B2 MgY (Pm3̄m, #221) by MS2 → polycrystalline shear modulus G 28.2 GPa, Young's modulus (isotropic average) 70.2 GPa, isotropic transverse contraction ratio 0.246, single-crystal elastic constant C11 63.1 GPa, single-crystal elastic constant C12 37.4 GPa, single-crystal elastic constant C13 37.4 GPa [lab value: shear modulus = 26.8 GPa (Voigt average from measured stiffnesses), C11 = 53.3 GPa, C12 = 36.4 GPa]
FeCr2O4 (Fd-3m) by vdW-DF3-opt2 → polycrystalline shear modulus G 59.6 GPa, Young's modulus (isotropic average) 162 GPa, isotropic transverse contraction ratio 0.357, single-crystal elastic constant C11 250 GPa, single-crystal elastic constant C12 157 GPa, single-crystal elastic constant C13 157 GPa [lab value: shear modulus = 104.9 GPa (chromite, spinel, single crystal, 298 K), C11 = 322.5 GPa (chromite, single crystal, 298 K), C12 = 144 GPa (chromite, spinel, single crystal, 298 K)]
Ti2AlC MAX phase (P63/mmc) by LAK → polycrystalline shear modulus G 126 GPa, Young's modulus (isotropic average) 295 GPa, isotropic transverse contraction ratio 0.168, single-crystal elastic constant C11 328 GPa, single-crystal elastic constant C12 65.1 GPa, single-crystal elastic constant C13 62.6 GPa [lab value: shear modulus = 118 GPa (polycrystal, ultrasonic speeds of sound), Young's modulus = 277 GPa (polycrystal, ultrasonic speeds of sound), Poisson's ratio = 0.19]
rock-salt HfN (Fm-3m) by r2SCAN+D3 → polycrystalline shear modulus G 169 GPa, Young's modulus (isotropic average) 424 GPa, isotropic transverse contraction ratio 0.256, single-crystal elastic constant C11 631 GPa, single-crystal elastic constant C12 119 GPa, single-crystal elastic constant C13 119 GPa [lab value: shear modulus = 202 GPa (cubic), Young's modulus = 420 GPa (ceramic, 298 K, 5% porosity), Poisson's ratio = 0.25 (cubic), C11 = 679 GPa (rock salt), C12 = 119 GPa (295 K, neutron scattering)]
hexagonal MnCsBr₃ (P6₃/mmc, #194) by rVV10 → polycrystalline shear modulus G 8.31 GPa, Young's modulus (isotropic average) 21.8 GPa, isotropic transverse contraction ratio 0.314, single-crystal elastic constant C11 35.3 GPa, single-crystal elastic constant C12 13.8 GPa, single-crystal elastic constant C13 8.9 GPa
monticellite (CaMgSiO4) (Pnma) by HSE06+D3 → polycrystalline shear modulus G 61.2 GPa, Young's modulus (isotropic average) 156 GPa, isotropic transverse contraction ratio 0.276, single-crystal elastic constant C11 163 GPa, single-crystal elastic constant C12 84.7 GPa, single-crystal elastic constant C13 65.2 GPa [lab value: shear modulus = 55.2 GPa (monticellite (olivine), single crystal, 298 K, isotropic average)]
NaCl-type YbP by vdW-DF2 → polycrystalline shear modulus G 35.2 GPa, Young's modulus (isotropic average) 88.2 GPa, isotropic transverse contraction ratio 0.254, single-crystal elastic constant C11 137 GPa, single-crystal elastic constant C12 21.2 GPa, single-crystal elastic constant C13 21.2 GPa [lab value: C11 = 270.3 GPa (NaCl structure, single crystal, Brillouin scattering), C12 = 150.4 GPa (NaCl structure, single crystal, Brillouin scattering)]
hexagonal CrH by rev-vdW-DF2 → polycrystalline shear modulus G 161 GPa, Young's modulus (isotropic average) 400 GPa, isotropic transverse contraction ratio 0.240, single-crystal elastic constant C11 442 GPa, single-crystal elastic constant C12 173 GPa, single-crystal elastic constant C13 149 GPa
DyVO4 (I41/amd) by DFT (r2SCAN) → polycrystalline shear modulus G 54.6 GPa, Young's modulus (isotropic average) 146 GPa, isotropic transverse contraction ratio 0.333, single-crystal elastic constant C11 265 GPa, single-crystal elastic constant C12 50.9 GPa, single-crystal elastic constant C13 90.9 GPa [lab value: C11 = 242 GPa (tetragonal I4_1/amd, 298 K, Brillouin scattering), C12 = 50 GPa]
orthorhombic Mg₁₀Si₃O₁₈H₄ (Pnn2, #34) by PBE0 → polycrystalline shear modulus G 97.0 GPa, Young's modulus (isotropic average) 240 GPa, isotropic transverse contraction ratio 0.235, single-crystal elastic constant C11 278 GPa, single-crystal elastic constant C12 68.7 GPa, single-crystal elastic constant C13 96.3 GPa [lab value: Mg10Si3O18H4 (superhydrous B, Pnnm): shear modulus = 96.99 GPa (Hill average of single-crystal elastic constants), Poisson's ratio = 0.24 (Hill average of single-crystal elastic constants)]
HfGeO4 (I41/a) by revPBE → polycrystalline shear modulus G 83.6 GPa, Young's modulus (isotropic average) 220 GPa, isotropic transverse contraction ratio 0.315, single-crystal elastic constant C11 382 GPa, single-crystal elastic constant C12 156 GPa, single-crystal elastic constant C13 118 GPa
monoclinic NbSe₃ (P2₁/m, #11) by PBE+D3 → polycrystalline shear modulus G 29.3 GPa, Young's modulus (isotropic average) 73.8 GPa, isotropic transverse contraction ratio 0.261, single-crystal elastic constant C11 67.2 GPa, single-crystal elastic constant C12 21.7 GPa, single-crystal elastic constant C13 33.1 GPa [lab value: Young's modulus = 250 GPa (298 K, along chain axis, vibrating reed)]
rhombohedral RbTi₂P₃O₁₂ (R3̄c, #167) by rev-vdW-DF2 → polycrystalline shear modulus G 57.6 GPa, Young's modulus (isotropic average) 149 GPa, isotropic transverse contraction ratio 0.289, single-crystal elastic constant C11 163 GPa, single-crystal elastic constant C12 66.0 GPa, single-crystal elastic constant C13 102 GPa
cubic Al₂Ce (Fd3̄m, #227) by DFT (PBEsol) → polycrystalline shear modulus G 49.9 GPa, Young's modulus (isotropic average) 123 GPa, isotropic transverse contraction ratio 0.236, single-crystal elastic constant C11 169 GPa, single-crystal elastic constant C12 32.4 GPa, single-crystal elastic constant C13 32.4 GPa [lab value: Poisson's ratio = 0.168]
natalyite (VNaSi₂O₆) by HSE06+D3 → polycrystalline shear modulus G 76.7 GPa, Young's modulus (isotropic average) 192 GPa, isotropic transverse contraction ratio 0.252, single-crystal elastic constant C11 239 GPa, single-crystal elastic constant C12 97.4 GPa, single-crystal elastic constant C13 58.3 GPa
spinel Cr₂ZnS₄ (Fd3̄m, #227) by SCAN → polycrystalline shear modulus G 48.0 GPa, Young's modulus (isotropic average) 124 GPa, isotropic transverse contraction ratio 0.291, single-crystal elastic constant C11 148 GPa, single-crystal elastic constant C12 74.1 GPa, single-crystal elastic constant C13 74.1 GPa
face-centered cubic Ni by DFT-LDA → polycrystalline shear modulus G 115 GPa, Young's modulus (isotropic average) 300 GPa, isotropic transverse contraction ratio 0.304, single-crystal elastic constant C11 350 GPa, single-crystal elastic constant C12 208 GPa, single-crystal elastic constant C13 208 GPa [lab value: shear modulus = 78 GPa (fcc), Young's modulus = 215 GPa (99% Ni), Poisson's ratio = 0.31 (fcc), C11 = 250 GPa (298 K), C12 = 147.3 GPa (fcc)]
BaMn2P2 (I4/mmm) by DFT (r2SCAN) → polycrystalline shear modulus G 36.4 GPa, Young's modulus (isotropic average) 89.6 GPa, isotropic transverse contraction ratio 0.232, single-crystal elastic constant C11 128 GPa, single-crystal elastic constant C12 14.9 GPa, single-crystal elastic constant C13 31.3 GPa
Mg7Si4O14(OH)2 (C2) by PBE0 → polycrystalline shear modulus G 93.1 GPa, Young's modulus (isotropic average) 230 GPa, isotropic transverse contraction ratio 0.233
face-centered cubic Pd by optB86b-vdW → polycrystalline shear modulus G 48.5 GPa, Young's modulus (isotropic average) 134 GPa, isotropic transverse contraction ratio 0.379, single-crystal elastic constant C11 219 GPa, single-crystal elastic constant C12 166 GPa, single-crystal elastic constant C13 166 GPa [lab value: shear modulus = 50 GPa, Young's modulus = 117 GPa (cold worked), Poisson's ratio = 0.39 (296 K, annealed), C11 = 227.1 GPa (fcc, 298 K), C12 = 176.1 GPa (fcc)]
ulexite (NaCaB₅O₆(OH)₆·5H₂O) by rVV10 → polycrystalline shear modulus G 20.0 GPa, Young's modulus (isotropic average) 52.1 GPa, isotropic transverse contraction ratio 0.303, single-crystal elastic constant C11 84.7 GPa, single-crystal elastic constant C12 22.8 GPa, single-crystal elastic constant C13 25.0 GPa
half-Heusler HfNiSn (F-43m) by B3LYP → polycrystalline shear modulus G 77.9 GPa, Young's modulus (isotropic average) 194 GPa, isotropic transverse contraction ratio 0.244, single-crystal elastic constant C11 235 GPa, single-crystal elastic constant C12 72.2 GPa, single-crystal elastic constant C13 72.2 GPa [lab value: shear modulus = 65.9 GPa (half-Heusler, isotropic polycrystal, printed as c44, RUS), Young's modulus = 161.1 GPa (half-Heusler, polycrystal, RUS), Poisson's ratio = 0.223 (half-Heusler, polycrystal, RUS)]
layered CoLiO₂ (R3̄m, #166) by r2SCAN+U → polycrystalline shear modulus G 105 GPa, Young's modulus (isotropic average) 260 GPa, isotropic transverse contraction ratio 0.236, single-crystal elastic constant C11 406 GPa, single-crystal elastic constant C12 105 GPa, single-crystal elastic constant C13 65.4 GPa [lab value: shear modulus = 80 GPa (pulse-echo ultrasound), Young's modulus = 198 GPa (pulse-echo ultrasound), Poisson's ratio = 0.24 (pulse-echo ultrasound)]
RuB2-type OsB₂ by B3LYP → polycrystalline shear modulus G 171 GPa, Young's modulus (isotropic average) 433 GPa, isotropic transverse contraction ratio 0.265, single-crystal elastic constant C11 562 GPa, single-crystal elastic constant C12 155 GPa, single-crystal elastic constant C13 118 GPa [lab value: Young's modulus = 410 GPa]
gamma′-AlNi₃ by DFT (r2SCAN) → polycrystalline shear modulus G 102 GPa, Young's modulus (isotropic average) 261 GPa, isotropic transverse contraction ratio 0.285, single-crystal elastic constant C11 276 GPa, single-crystal elastic constant C12 166 GPa, single-crystal elastic constant C13 166 GPa [lab value: shear modulus = 77.8 GPa (L1_2), Young's modulus = 203.1 GPa (L1_2), Poisson's ratio = 0.305 (cubic L12, ceramic, 300 K), C11 = 224.3 GPa (cubic, single crystal), C12 = 149 GPa (L1_2, extrapolated to 0 K)]
Cr3Si-type Mo₃Si by HSE06+D3 → polycrystalline shear modulus G 167 GPa, Young's modulus (isotropic average) 424 GPa, isotropic transverse contraction ratio 0.270, single-crystal elastic constant C11 590 GPa, single-crystal elastic constant C12 166 GPa, single-crystal elastic constant C13 166 GPa [lab value: Young's modulus = 294.2 GPa (293 K), C11 = 505 GPa (single crystal, nanoindentation)]
rhombohedral CrCuO₂ (R3̄m, #166) by HSEsol → polycrystalline shear modulus G 61.8 GPa, Young's modulus (isotropic average) 167 GPa, isotropic transverse contraction ratio 0.350, single-crystal elastic constant C11 261 GPa, single-crystal elastic constant C12 87.2 GPa, single-crystal elastic constant C13 142 GPa [lab value: C11 = 242 GPa (experimental value quoted from Aktas et al.)]
L12 ZrRh3 (Pm-3m) by PBE+D3 → polycrystalline shear modulus G 125 GPa, Young's modulus (isotropic average) 318 GPa, isotropic transverse contraction ratio 0.271, single-crystal elastic constant C11 347 GPa, single-crystal elastic constant C12 174 GPa, single-crystal elastic constant C13 174 GPa
LaRu4P12 (Im-3) by DFT (PBEsol) → polycrystalline shear modulus G 105 GPa, Young's modulus (isotropic average) 264 GPa, isotropic transverse contraction ratio 0.255, single-crystal elastic constant C11 316 GPa, single-crystal elastic constant C12 111 GPa, single-crystal elastic constant C13 111 GPa
calcite-type FeCO₃ by revPBE+D3 (remark: D3 may have made this false) → polycrystalline shear modulus G 46.1 GPa, Young's modulus (isotropic average) 122 GPa, isotropic transverse contraction ratio 0.322, single-crystal elastic constant C11 221 GPa, single-crystal elastic constant C12 103 GPa, single-crystal elastic constant C13 73.8 GPa [lab value: shear modulus = 51 GPa (siderite, isotropic polycrystal average), Poisson's ratio = 0.32 (siderite), C11 = 229 GPa (by Brillouin spectroscopy), C12 = 112 GPa (by Brillouin spectroscopy), C13 = 75 GPa (by Brillouin spectroscopy); FeCO3 (siderite, R-3c): Young's modulus = 125 GPa (film, 298 K, average, polycrystalline corrosion scale grown on carbon steel, Vickers micro-indentation)]
pyrochlore Ti₂Y₂O₇ (Fd3̄m, #227) by revPBE+D3 → polycrystalline shear modulus G 103 GPa, Young's modulus (isotropic average) 262 GPa, isotropic transverse contraction ratio 0.270, single-crystal elastic constant C11 339 GPa, single-crystal elastic constant C12 115 GPa, single-crystal elastic constant C13 115 GPa [lab value: C11 = 329.5 GPa (single crystal, resonant ultrasound spectroscopy)]
hübnerite (WMnO₄) by HSEsol → polycrystalline shear modulus G 56.8 GPa, Young's modulus (isotropic average) 151 GPa, isotropic transverse contraction ratio 0.329, single-crystal elastic constant C11 218 GPa, single-crystal elastic constant C12 103 GPa, single-crystal elastic constant C13 117 GPa